YGa (No. 63) | B3LYP | volume 25 Å³ per atom [observed: volume = 23.79 Å³/atom (diffraction)]
CsSc(SeO3)2 (Pnma) | hybrid DFT (HSE06) | lattice constant a 17.896 Å | lattice constant b 5.622 Å | lattice constant c 7.135 Å [observed: a = 17.48, b = 5.604, c = 6.992 Å (298 K, diffraction, on the paper's own axes)]
Sr2Si5N8 (No. 31) | revPBE | theoretical band gap 3.3 eV [observed: optical gap = 4.4 eV (approximate, reflection spectrum)]
clausthalite (PbSe), after r2SCAN+rVV10 structural relaxation | RPA | cohesive energy 3.32 eV per atom [observed: cohesive energy = 523 kJ/mol (heats of formation)]
B1 LaP | vdW-DF2 | volume 30 Å³ per atom [observed: volume = 27.18 Å³/atom (diffraction)]
delafossite LaCuO2 (No. 166) | DFT (LDA) | theoretical band gap 2.4 eV
KBH4 (No. 137) | hybrid DFT (HSE06) | theoretical band gap 7.4 eV
CaTe2O5 (P21/c) | PBE0 | electronic permittivity 3.27
CoP3 (Im-3) | r2SCAN+rVV10 | isotropic shear modulus 132 GPa | isotropic Young's modulus 311 GPa | isotropic Poisson's ratio 0.179 | elastic constant C11 350 GPa | elastic constant C12 67.4 GPa | elastic constant C13 67.4 GPa
NbBr5 (No. 2) | vdW-DF3-opt2 | formation energy -0.9 eV per atom [observed: NbBr5 (phase not stated): formation enthalpy = -556.1 kJ/mol (298 K)]
CsCl-type TmCd (Pm-3m) | AM05 | bulk modulus 67 GPa
NdTe2 (No. 129) | BEEF-vdW | formation energy -1.2 eV per atom
alunite (KAl3(SO4)2(OH)6) | r2SCAN0 | theoretical least direct gap 9.63 eV
antigorite (Mg48Si34O85(OH)62) | r2SCAN+D4 | formation energy -2.5 eV per atom [observed: formation enthalpy = -70942 kJ/mol (antigorite, 298 K, natural sample A, slight iron content, drop solution calorimetry)]
Pd | PBE0 | spin moment of Pd 0.51 μB
bertrandite (Be4Si2O7(OH)2) | MS2 | bulk modulus 74 GPa [observed: bulk modulus = 72 GPa (bertrandite, high-pressure X-ray diffraction)]
stibnite Sb2S3 (No. 62), after r2SCAN+rVV10 structural relaxation | r2SCAN with spin-orbit coupling (remark: by independent particles and with the shift to HSE06's gap, at long wavelengths) | refractive index 3.38 | birefringence 0.568 [observed: refractive index = 4.49 (stibnite, single crystal, at 589 nm, smaller of two measured principal indices), size of the birefringence = 0.61 (stibnite, single crystal, at 610 nm, difference of two measured principal indices)]
Cu (Fm-3m) | revPBE | lattice constant a 3.660 Å [observed: a = 3.615 Å (polycrystal, electropolished, commercial-purity copper M1, X-ray diffraction)]
BaHgSe2 (No. 26) | DFT-PBEsol | formation energy -1.2 eV per atom
brownmillerite-type Sr2Co2O5 (No. 46) | r2SCAN+D3 | spin moment of Co 2.70 μB | spin moment of O 0.30 μB [observed: ordered moment = 3.12 μB (for Co, give or take 0.13, the larger of two, on the octahedral site, at 10 K, by neutron diffraction, on a powder)]
Ag7PbP3S12 (No. 14) | HSEsol (remark: it relaxed far from the starting structure) | formation energy -0.3 eV per atom
Be (No. 194) | r2SCANh | isotropic shear modulus 166 GPa | isotropic Young's modulus 346 GPa | isotropic Poisson's ratio 0.0392 | elastic constant C11 320 GPa | elastic constant C12 34.9 GPa | elastic constant C13 2.3 GPa [observed: shear modulus = 143 GPa (hcp), Young's modulus = 300 GPa (hcp), Poisson's ratio = 0.05 (hexagonal), C11 = 281 GPa (hexagonal, single crystal), C12 = 26.7 GPa (hcp, single crystal), C13 = 14 GPa (hcp, single crystal)]
NaCl-type SrS | r2SCAN+D3 | formation energy -2.5 eV per atom [observed: formation enthalpy = -472.4 kJ/mol (298 K)]
K2CuNbS4 (No. 70) | hybrid DFT (HSE06) | theoretical band gap 3.1 eV
rock salt AgF | revTPSS (remark: the same as its TO mode, since it is a metal in this method) | LO phonon at Γ 195 cm⁻¹ [observed: zone-centre LO phonon = 9.6 THz, or 320 cm⁻¹ (NaCl structure)]
1T-ZrS2 | PBE0 | lattice constant a 3.676 Å | lattice constant c 6.619 Å [observed: a = 3.66 Å (hP3)]
rhombohedral BiI3 | PBE0 | formation energy -0.5 eV per atom [observed: formation enthalpy = -150 kJ/mol, or -0.389 eV/atom (298 K)]
LiF | rev-vdW-DF2 | elastic constant C33 123 GPa | elastic constant C44 62.3 GPa | elastic constant C66 62.3 GPa [observed: C44 = 65 GPa (rocksalt, low-temperature limit)]
paraelectric SbSI (No. 62) | HSE06+D3 | lattice constant a 8.324 Å | lattice constant b 4.022 Å | lattice constant c 9.958 Å [observed: a = 8.49, b = 4.16, c = 10.1 Å (diffraction, on the paper's own axes)]
ZnAl2O4 spinel (Fd-3m) | revPBE+D3 | elastic constant C33 279 GPa | elastic constant C44 138 GPa | elastic constant C66 138 GPa [observed: C44 = 139 GPa (spinel, single crystal, 298 K, Brillouin scattering)]
cotunnite-type ThS2 | r2SCAN+rVV10, corrected for spin-orbit coupling | formation energy -2.3 eV per atom [observed: formation enthalpy = -626.3 kJ/mol, or -2.164 eV/atom (298 K)]
NaYbS2 (No. 166) | BEEF-vdW | formation energy -1.6 eV per atom